Simulation summary

- monoclinic GaAl4As5 (space group No. 8), under uniaxial strain of -1% in the [001] direction: vdW-DF-cx theoretical smallest direct gap 1.601 eV
- TaWPt2Te8 (space group P2/m): PET-MAD-S 1.6 (machine-learned potential) energy of formation -0.21 eV per atom
- trigonal K3Cl2Br (space group No. 164), +2% biaxial strain parallel to (0001): DFT (PBE) hole mass (harmonic mean over directions) 1.419 m_e
- rhombohedral Pb3HgTe4 (space group No. 160): rev-vdW-DF2 hole mass (harmonic mean over directions) 0.417 m_e
- trigonal MgZnO2 (space group No. 156), under uniaxial strain of +0.8% in the [0001] direction: DFT (PBE) static permittivity 7.9
- trigonal ScGe2SbTe5 (space group No. 156), +2.4% biaxial strain parallel to (0001), zero out-of-plane strain: GW (G0W0@PBE) theoretical band gap 0.62 eV
- CaPb3I8, two-dimensional crystal: r²SCAN+rVV10 lowest optical phonon at the zone centre (negative if imaginary) 25.97 cm⁻¹
- tetragonal ZnFeSe2 (space group No. 115): DFT (PBE) (remark: not the ground state; doubtful: it includes the strain energy of another functional's geometry) energy of formation -0.23 eV per atom
- tetragonal HfFe4As2 (space group No. 136): DFT (PBE) energy of formation -0.34 eV per atom
- orthorhombic InGa2As3 (space group No. 44), under 1 GPa: PET-MAD-S 1.6 (machine-learned potential) shear modulus (Hill average) 35.17 GPa, Young's modulus (Hill average) 89.10 GPa, Poisson's ratio (Hill average) 0.267, longitudinal speed of sound in a polycrystal 4.494 km/s, transverse speed of sound in a polycrystal 2.534 km/s, elastic Debye temperature 290.1 K
- BCT-zinc oxide: WC bulk modulus 135 GPa [lab value: ZnO (wurtzite, P63mc): bulk modulus = 143.58 GPa (single crystal, 293 K, adiabatic, Hill average, ultrasonic pulse)]
- orthorhombic Ir2NiCoAl8 (space group No. 21): MACE-MPA-0 (machine-learned potential) volume 15.2 Å³ per atom
- MgZn3S2Se2 (space group P3m1), -1.5% uniaxial strain along [0001]: DFT (PBE) lattice constant a 4.004 Å, lattice constant c 12.92 Å, density 4.096 g/cm³, mean distance to the nearest neighbour 2.418 Å, shortest distance from Se to its first shell of neighbours 2.456 Å, longest distance from Se to its first shell of neighbours 2.510 Å
- orthorhombic antimony selenide (space group No. 62), +1% biaxial strain parallel to (100): PBE+D3(BJ) hole mass (harmonic mean over directions) 0.451 m_e, energy relative to the unstrained cell 1.261 meV/atom, mean in-plane stress, positive in tension 0.783 GPa
- tetragonal In6P3As2Sb (space group No. 115): PET-OMAD-S (machine-learned potential) (remark: without LO-TO splitting) top optical phonon 309 cm⁻¹
- rhombohedral YSc2AlN4 (space group No. 166): MACE-MPA-0 (machine-learned potential) (remark: without LO-TO splitting) top optical phonon 647 cm⁻¹
- orthorhombic HfTiSi2 (space group No. 31): DFT (PBE) volume 16.0 Å³ per atom
- argutite (germanium dioxide): GW (G0W0@PBE) theoretical smallest direct gap 2.720 eV [lab value: band gap = 4.68 eV (rutile, 10 K, optical absorption)]
- tetragonal LaTiO2Se (space group No. 123): MACE-MPA-0 (machine-learned potential) shear modulus (Hill average) 38.64 GPa, Young's modulus (Hill average) 105.8 GPa, elastic constant C11 248.1 GPa, elastic constant C12 164.2 GPa, elastic constant C13 48.53 GPa, elastic constant C33 228.3 GPa
- monoclinic SnPbBr4 (space group No. 10): SCAN hole mass (harmonic mean over directions) 0.948 m_e
- GeSi2O6 (space group C2), +1% biaxial strain in the (001) plane: SevenNet-l3i5 (machine-learned potential) volume 13.9 Å³ per atom
- hcp titanium, under uniaxial strain of +3% in the [11-20] direction: DFT (PBEsol) volume 16.8 Å³ per atom [lab value: unstrained Ti (P63/mmc): volume = 17.64 Å³/atom (diffraction)]
- hexagonal Al2SeS (space group No. 187), with the lattice vectors of Ga2SeS: DFT (LDA) mean electron mass 0.45 electron masses
- orthorhombic indium(I) iodide (space group No. 63): DFT (PBEsol) lowest optical phonon at the zone centre (negative if imaginary) 23.57 cm⁻¹